First-principles data

BaNbSb2O8 (#164) by MACE-MPA-0 (machine-learned potential) -> formation energy per atom -1.97 eV per atom
Co3Al4 (#139), biaxially strained by +0.75% in the (001) plane by rVV10 -> near-Fermi-level density of states (DOS, window half-width ≈ 0.2 eV) 0.532 states/eV per atom, spin polarization near E_F -13.69 %, maximum spin magnetic moment on a single atom 1.081 μ_B, magnetocrystalline anisotropy energy (positive for an easy axis) -0.096 meV per atom, K_MCA (> 0 for an easy axis) -1.196 MJ/m³, orbital contribution to the magnetic moment of the most magnetic element 0.042 μ_B
ZnAg2SnS4 (I222) by MGGAC -> CBM effective mass 0.41 m0
Eu2MnH6 (#164) by LDA+U -> near-Fermi-level density of states (DOS, window half-width ≈ 0.2 eV) 0.595 states/eV per atom, spin polarization near E_F -77.83 %, maximum spin magnetic moment on a single atom 6.718 μ_B
Sc4Pd3Zn (#123) by r²SCAN (remark: doubtful) -> near-Fermi-level density of states (DOS, window half-width ≈ 0.2 eV) 0.586 states/eV per atom
Cu2InGaSe4 (#82) by r²SCAN -> incompressibility 27 GPa
IrPt5 (#12), under 16 GPa pressure by r²SCAN+rVV10 -> near-Fermi-level density of states (DOS, window half-width ≈ 0.2 eV) 1.386 states/eV per atom
Co3AuSn6 (#166) by r²SCAN -> formation energy per atom 0.02 eV per atom
NpAl3 (#221) by SCAN+rVV10 (remark: not the ground state) -> near-Fermi-level density of states (DOS, window half-width ≈ 0.2 eV) 2.073 states/eV per atom, mean Fermi speed 1.251 10⁵ m/s, spin polarization near E_F 77.93 %, maximum spin magnetic moment on a single atom 3.808 μ_B [lab value: ordered moment 1.3 μB (polycrystal, for Np, neutron diffraction and 237Np Mössbauer spectroscopy)]
Mg5FeNi2O8 (#123) by r²SCAN (remark: not the ground state) -> V/N 9.4 Å3/atom
Sn2ZnN (#194) by LDA -> V/N 17.2 Å3/atom
H3Se2 (#1), under 4 GPa pressure by HSE06+D3 -> calculated VBM–CBM gap 2.79 eV
Cs2SnCl2At2 (#139), under 1 GPa pressure by HSE12 -> calculated VBM–CBM gap 2.14 eV
RbRuS2 (#15), under 1.5 GPa pressure by PBEsol -> V/N 23.6 Å3/atom
UFe2P2 (#129), biaxially strained by +0.5% in the (001) plane by MS1 -> near-Fermi-level density of states (DOS, window half-width ≈ 0.2 eV) 0.846 states/eV per atom, spin polarization near E_F 42.63 %, maximum spin magnetic moment on a single atom 0.294 μ_B
B2 VRu by AM05 -> V/N 13.0 Å3/atom [lab value: volume 13.50 Å³/atom (diffraction)]
Sr2ZnH6 (#139) by PBEsol -> V/N 11.3 Å3/atom
Co2Ag2CuNi (C2/m) by r²SCAN -> near-Fermi-level density of states (DOS, window half-width ≈ 0.4 eV) 0.707 states/eV per atom, spin polarization near E_F -60.12 %, maximum spin magnetic moment on a single atom 2.056 μ_B
CaCr2S4 (#10), FM configuration by LDA+U -> net spin moment 0.86 μ_B/atom
ordered TiSe0.75S0.25 (#5) by PBEsol -> incompressibility 136 GPa
Ba2SrIn2As4 (#12), biaxially strained by +1.6% in the (001) plane by PET-OMat-S (machine-learned potential) -> V/N 31.7 Å3/atom
Li2MnSiSe4 (I-42m) by r²SCANh -> maximum spin magnetic moment on a single atom 4.488 μ_B
Rb2AuBr7 (#139) by HSE06 -> calculated VBM–CBM gap 2.22 eV
PSnF7 (P-1) by optPBE-vdW -> V/N 12.9 Å3/atom
KNaNb2S6 (Cm) by MACE-MPA-0 (machine-learned potential) -> formation energy per atom -0.92 eV per atom
orthorhombic Bi2Se3, strained +1.5% in shear between [010] and [001] by HSE06 -> calculated VBM–CBM gap 1.51 eV [lab value: unstrained Bi2Se3 (tetradymite, R-3m): band gap 0.27 eV (298 K)]
CsZn4Bi3 (#123) by PET-OMat-S (machine-learned potential) (remark: without LO-TO splitting) -> maximum zone-center phonon frequency (no LO-TO splitting) 152 cm^-1
Cu3AsSe3 (#161) by PBEsol -> formation energy per atom -0.07 eV per atom [lab value: Cu3AsSe3 (phase not stated): formation enthalpy -151.5 kJ/mol (298 K, EMF)]
ZrNbSe4 (#10), ε_[001] = -1.5%, uniaxial by LDA -> near-Fermi-level density of states (DOS, window half-width ≈ 0.2 eV) 0.456 states/eV per atom
Ca2Pd3AgGa4 (P-4m2), -0.5% biaxial strain in the (001) plane by PET-OMAD-S (machine-learned potential) -> elastic strain energy 0.130 meV per atom, average in-plane stress (tensile positive) -0.190 GPa
LiMg3Hf4Co6 (#6) by PBEsol -> V/N 15.4 Å3/atom
Mn4Fe2InGa (#47) by PBEsol -> isotropic aggregate V_P 5.012 km s⁻¹, polycrystalline transverse sound velocity 2.602 km s⁻¹, Debye temperature from elastic constants 373.3 K